Simulation summary

Formula	Symmetry	System	Theory	Result	experiment
trigonal SrTaSbO6	P312	-	DD-r2SCANH	calculated Eg^dir 6.049 eV	-
monoclinic C5FeO5	C2/c	(100)-plane biaxial strain: +2.4%, cell clamped out of plane	HSE06+D3	calculated Eg^dir 4.973 eV	-
monoclinic AlNbO4	C2/m	+1.5% uniaxial strain along [010], other dimensions held	DD-PBE0	calculated Eg^dir 6.252 eV	-
monoclinic HfSiGe2O8	C2/m	-	HSE06 hybrid DFT	calculated Eg^dir 4.368 eV	-
Cu2GaAlO4	P-3m1	-0.8% biaxial strain in the (0001) plane	GGA-PBEsol	calculated Eg^dir 2.198 eV	-
rhombohedral PbIn2SnO6	R-3	-	r2SCAN meta-GGA	calculated Eg^dir 2.358 eV	-
monoclinic Ca4GeTe2S3	C2	-	GLLB-SC	calculated Eg^dir 3.476 eV	-
orthorhombic N	Immm	external pressure of 1.5 GPa	r2SCAN+D3(BJ)	calculated Eg^dir 7.588 eV	N2 (Pa-3): optical gap = 8.5 eV (film, 6 K, VUV absorption)
rhombohedral PbCd4S5	R3m	-	HSE06 hybrid DFT	calculated Eg^dir 2.270 eV	-
tetragonal CaTiPb2O6	P4mm	(001) in-plane biaxial strain of +1.5%	HSE06 hybrid DFT	calculated Eg^dir 2.929 eV	-
SrAu2GeS4	I222	-	HSE06 hybrid DFT	calculated Eg^dir 1.617 eV; optical transition energy (median) 5.778 eV	-
orthorhombic C3H20N4Se10	Fmm2	-	DFT-LDA	calculated Eg^dir 1.310 eV	-
trigonal LiTlTiF6	P312	(0001)-plane biaxial strain: +3%, cell clamped out of plane	rSCAN	calculated Eg^dir 4.256 eV	-
MgCdZn2O4	R3m	+2% biaxial strain in the (11-20) plane	SCAN	calculated Eg^dir 0.641 eV	-
orthorhombic Y3InS6	Cmc21	uniaxially strained by -2.25% along [100]	Hartree-Fock	calculated Eg^dir 9.533 eV	-
anti-Ruddlesden–Popper Ca4Bi2O	-	uniaxially strained by +0.5% along [100]	MGGAC	calculated Eg^dir 1.823 eV	-